formula; space group; case; functional; remark; result; experimental value
BaSrSi; Pnma; -; PBE0; -; "calculated maximum bandgap in the neighbourhood of the Fermi energy 0.945 eV; calculated highest occupied to lowest unoccupied eigenvalue gap 0.945 eV"; -
TiNb₆Ga; Amm2; Al dopant on a Ga site, sublattice concentration 1/4; DFT-r2SCAN; -; density of states within about 0.4 eV of the Fermi energy 1.004 states/eV per atom; -
Hg₃S₂Se; Cmc2₁; -; DFT-PBEsol; -; "arithmetic mean of the Voigt and Reuss shear moduli 14.94 GPa; Young's modulus (Voigt–Reuss–Hill average) 41.20 GPa; polycrystalline Poisson's ratio ν (Hill average) 0.379; polycrystalline longitudinal sound velocity 3.137 km s⁻¹; transverse acoustic velocity vT in polycrystalline form 1.385 km s⁻¹; Debye temperature ΘD from the average sound velocity 156.2 K"; -
BaAl₂Te₄; P4/nbm; -; DFT-PBEsol; -; mean atomic volume 33.9 Å³/atom; volume 34.77 Å³/atom (diffraction)
Ca₂LaZn₂Ga₂; R3̄m; -; SG4; doubtful: it includes the strain energy of another functional's geometry; ΔHf -0.41 eV atom⁻¹; -
Rh₇Co; Fm3̄m; -; PBEsol+DMFT; not the ground state; "maximum long-time d-shell magnetic moment in the paramagnetic phase 1.073 μB; largest instantaneous d-shell magnetic moment 1.748 μB"; -
TiAl₅; C2/m; Ga dopant on an Al site (site 1 of 3), sublattice concentration 1/30; DFT-PBEsol; -; energy of substitution 0.05 eV; -
chromium(II) bromide(001) surface; P4₂/mnm; d_slab = 3.7 Å; SevenNet-0 (machine-learned potential); -; surface energy σ 0.19 J/m²; -
Rb₁₃Ba₂Au₅Br₁₀; I4; dopants far apart; r2SCAN+D3(BJ); doubtful: it includes the strain energy of another functional's geometry; energy of the pair relative to the two isolated defects 0.619 eV; -
ZrRu; Cmcm; -; optPBE-vdW; -; ΔHf -0.55 eV atom⁻¹; ZrRu (Pm-3m): formation enthalpy -150 kJ/mol (calorimetry)
vanadium(III) oxychloride; Pmmn; 2D sheet, 1L; r2SCAN+D3(BJ); -; largest on-site spin moment 1.876 μB; -
Mg₈In; I4/mmm; neutral Mg-site vacancy (next to 1 In and 11 Mg), supercell size: 27 atoms; DFT-r2SCAN; -; "average nearest-neighbor outward relaxation at the defect site -0.019 angstrom; displacement d_max of the most displaced host atom 0.059 angstrom"; -
Sr₂CdPAs; Cmc2₁; -; r2SCAN+D4; -; calculated band gap 1.10 eV; -
ordered HfSe₁.₂Te₀.₈; Cm; 2D sheet, 2 monolayers; vdW-DF2; -; WF 5.15 eV; -
SrAgBiSe3; P21/m; -; r2SCAN+D3(BJ); -; hole effective mass (harmonic mean over directions) 0.823 m_0; -
MoSiC₂; R3m; neutral Mo-site vacancy (site 1 of 2), supercell size: 32 atoms; DFT-r2SCAN; -; density of states within about 0.4 eV of the Fermi energy 0.362 states/eV per atom; -
Ti₃MoN₂(100) surface; C2/m; d_slab = 8.5 Å; PET-MAD-S 1.6 (machine-learned potential); -; surface energy σ 1.96 J/m²; -
Nb3Ir; Pm-3n; Lu substituting for Nb, 1 in 24; optB86b-vdW; doubtful: it includes the strain energy of another functional's geometry; energy of substitution 0.65 eV; -
Sc₃AsSe₂; C2/m; -; PET-MAD-S 1.6 (machine-learned potential); -; mean atomic volume 20.5 Å³/atom; -
Ta₅Co(010) surface; Cmmm; d_slab = 6.6 Å; DFT-PBEsol; -; WF 4.76 eV; -
cubic Cs₂NaAlF₆(110) surface; Fm3̄m; d_slab = 6.1 Å; DFT-r2SCAN; -; calculated lowest direct bandgap 6.108 eV; -
KReBr₆; R3̄; Ru dopant on a Re site, sublattice concentration 1/4; BLYP; -; spin polarisation near the Fermi level 29.71 %; -
LaIrSiP; P4/nmm; neutral P-site vacancy, supercell size: 32 atoms; DFT (LDA); -; density of states within about 0.4 eV of the Fermi energy 0.383 states/eV per atom; -
MoIr₅Al₄; P4/mmm; neutral Al-on-Mo antisite, supercell size: 40 atoms; r2SCAN+SOC; -; density of states within about 0.4 eV of the Fermi energy 0.273 states/eV per atom; -
Pt₂SnBi; P6̄m2; -; DFT-HSE06; doubtful: it includes the strain energy of another functional's geometry; ΔHf -0.52 eV atom⁻¹; -
RuFe₂Al₃(110) surface; P4/mmm; d_slab = 6.2 Å; DFT-PBEsol; -; surface energy σ 2.32 J/m²; -
Ca2PtNi3; R-3m; Ba substituting for Ca, 1 in 8; r2SCAN+SOC; -; density of states within about 0.4 eV of the Fermi energy 0.733 states/eV per atom; -
Ca₂Pd₅PtAl₄; Cmmm; -; DFT-PBEsol; -; ΔHf -0.89 eV atom⁻¹; -
V₅B₂P; I4/mcm; neutral vanadium-site vacancy (14-fold site), supercell size: 32 atoms; DFT-PBEsol; -; density of states within about 0.4 eV of the Fermi energy 0.510 states/eV per atom; -
Ac₃O₄I; P4/mmm; Te dopant on an I site, sublattice concentration 1/4; MS1; doubtful: it includes the strain energy of another functional's geometry; energy of substitution 2.17 eV; -
Nb₂WMo₈(110) surface; C2/m; d_slab = 9.3 Å; EV93; -; WF 3.19 eV; -
MgCo₄Ge₆(001) surface; I4̄2m; d_slab = 12.9 Å; DFT-PBEsol; -; density of states within about 0.2 eV of the Fermi energy 0.415 states/eV per atom; -